First-principles data

MgPb2I6 (C2/m)
functional: r²SCAN+D3(BJ)
theoretical direct band gap: 3.070 eV

Mg2NiAl3 (P63/mmc), substitutional Ca on the Mg site (Ca_Mg), doped with 25% calcium
functional: revTPSS
electronic DOS in a window of about ±0.4 eV centered on the Fermi energy: 0.362 states/eV per atom

Sc4C3 (I-43d)
functional: PBEsol
compression modulus: 124 GPa
measured: bulk modulus = 157 GPa

YWN3 (Cmcm)
functional: B3PW91
theoretical largest energy gap near the Fermi level: 2.487 eV
theoretical electronic gap between occupied and empty levels: 2.487 eV